DFT results

- FeAu5 (C2/m): DFT-r2SCAN volume 16.9 Å³ per atom
- Ga3 Mg1(111) slab (Pm-3m), film thickness 11.9 Å: DFT-r2SCAN mean distance to the nearest neighbour 2.888 Å, distance between the film's outermost nuclei 9.564 Å, shortest distance between two atoms 2.865 Å
- Hf2 Pt3 S7 Se3 (Cm): PET-OMat-S+D3(BJ) (machine-learned potential) volume 20.4 Å³ per atom
- In1 Sr4 Zn1, thin film exposing the (110) face, around 8 angstroms thick, outermost indium swapped out for aluminum: HSE12+SOC work function 2.83 eV
- Br4 Cs2 Pb1(100) slab (C2/m), film thickness 6.2 Å: DFT-HSE06 electron affinity 1.69 eV
- F6 Mg1 Mn1 Rb2 (Fm-3m), Au-for-Mg substitution, 1 out of 4: r2SCAN+rVV10 net spin moment of the cell 19 μB, largest spin moment on one atom 4.456 μB
- O1 Pu1 (R-3m), neutral vacancy on the Pu sublattice, 28-atom simulation cell: DFT-HSE06 net spin moment of the cell 6.003 μB, largest spin moment on one atom 4.551 μB
- SiC3N4 (Pm): DD-PBE0 calculated band gap 2.77 eV
- Au2 I4 Rb1 Tl1(001) slab (I222), film thickness 13.0 Å: optB88-vdW (remark: doubtful: the result may owe much to the strain of another method's geometry) ionization potential 5.97 eV
- Hf1 Si1 Ta1, thin film exposing the (001) face, ≈7-Å-thick layer with the outermost Hf substituted by Ti, indices in the ordered crystal's lattice basis: TM density of states within about 0.2 eV of the Fermi level 0.722 states/eV per atom
- Mg2 Nb2 O7(110) slab (C2/m), film thickness 15.5 Å: DFT (LDA) electron affinity 4.61 eV
- Ba2 O6 Pd1 Zr1 (Fm-3m), neutral vacancy on the Zr sublattice, 40-atom supercell, referenced to the pure elements: N12 formation energy 13.72 eV
- Mo3 Zn1 (Pm-3n), Cd-for-Zn substitution, 1 out of 8: PET-OMAD-S (machine-learned potential) substitution energy 1.24 eV
- Ge2 Ir1(110) slab (Fm-3m), film thickness 12.5 Å: DFT-PBEsol surface energy 1.21 J/m²
- LaVO4 (I41/a), Cl substituting for O, 6.25% Cl: DFT-HSE06 calculated widest gap near the Fermi level 3.017 eV, calculated gap between filled and empty levels 3.017 eV, net spin moment of the cell 1 μB, largest spin moment on one atom 0.770 μB [experimental value: undoped LaVO4 (monoclinic monazite, P21/c): band gap = 3.5 eV (powder)]
- SbSeCl (P21/m), neutral Se-on-Sb antisite, 24-atom cell: rev-vdW-DF2 (remark: doubtful: the moment doesn't fit the electron count, so bands are partly filled on this k-mesh) net spin moment of the cell 0.703 μB, largest spin moment on one atom 0.170 μB
- Al5 Fe2 Ti1 (I4/mmm): DFT-PBEsol (remark: doubtful: it relaxed to a cell whose proportions differ from the given one's by over 8%) formation energy -0.37 eV per atom
- Al1 Ni2 Pt3(010) slab (Cmmm), film thickness 17.4 Å: DFT-r2SCAN (remark: doubtful) work function 5.05 eV
- Al1 Ga4 N3 P2 (C2): DFT-PBEsol shortest distance between two atoms 1.925 Å
- Co1 Ru1 Sc1 Zr1 (F-43m): DFT-r2SCAN density of states within about 0.2 eV of the Fermi level 0.432 states/eV per atom, mean Fermi velocity 3.565 10⁵ m/s
- Cu8 La3 Zn1 (P3m1), neutral La-on-Cu antisite defect (next to 6 Cu and 6 La), 36-atom simulation cell: DFT-r2SCAN mean outward shift of the defect site's first shell of neighbours 0.162 Å, largest shift of a host atom 0.639 Å
- Ti4NiZn (P4/mmm): DFT-PBEsol density of states within about 0.2 eV of the Fermi level 0.822 states/eV per atom, shear modulus (Hill average) 54.88 GPa, Young's modulus (Hill average) 145.2 GPa, elastic constant C11 213.1 GPa, elastic constant C12 86.35 GPa, elastic constant C13 120.8 GPa
- Al1 As1 S1 Si1, nanosheet: r2SCAN+D3(BJ)-ATM (remark: doubtful) ionization potential 5.99 eV
- Al1 Fe1 Ni4(100) slab (C2/m), film thickness 7.6 Å: DFT-r2SCAN density of states within about 0.2 eV of the Fermi level 0.748 states/eV per atom, spin polarisation near the Fermi level -50.25 %, largest spin moment on one atom 3.020 μB
- Br6 Hg1 Rb1 Sc1 (P312): DFT-PBEsol formation energy -1.45 eV per atom
- chalcopyrite AgGaS2 (I-42d), Se substituting for Ag, 1 in 8: DFT-HSE06 (remark: doubtful) calculated widest gap near the Fermi level 1.251 eV [experimental value: undoped AgGaS2 (I-42d): band gap = 2.6 eV]
- Fe5 Rh1(100) slab (C2/m), film thickness 12.9 Å: DFT-HSE06 density of states within about 0.2 eV of the Fermi level 0.366 states/eV per atom, spin polarisation near the Fermi level -40.35 %, largest spin moment on one atom 3.391 μB
- ordered Cd<sub>0.25</sub>Zn<sub>0.75</sub>O(100) slab (I-42m), film thickness 7.0 Å: HSEsol calculated band gap 1.28 eV [experimental value: Cd0.25Zn0.75O (alloy, P63mc): band gap = 2.46 eV (film, near-band-edge luminescence)]
- V2Sn2S3Se5, neutral Se vacancy (site 1 of 5) in a sheet, 36-atom cell: DFT-HSE06 calculated widest gap near the Fermi level 0.936 eV, net spin moment of the cell 8 μB, largest spin moment on one atom 1.601 μB
- C4 K3 N4 O2 Re1 (P-1): DFT-HSE06 lattice constant a 6.451 Å, lattice constant b 7.002 Å, lattice constant c 7.514 Å
- RuNi (P3m1), (11-20) surface, 5.2 Å film: DFT-PBEsol mean distance to the nearest neighbour 2.435 Å, distance between the film's outermost nuclei 3.834 Å, shortest distance between two atoms 2.385 Å
- PdSe (palladium monoselenide) (R3m): rMS-RPBEl density of states within about 0.2 eV of the Fermi level 0.459 states/eV per atom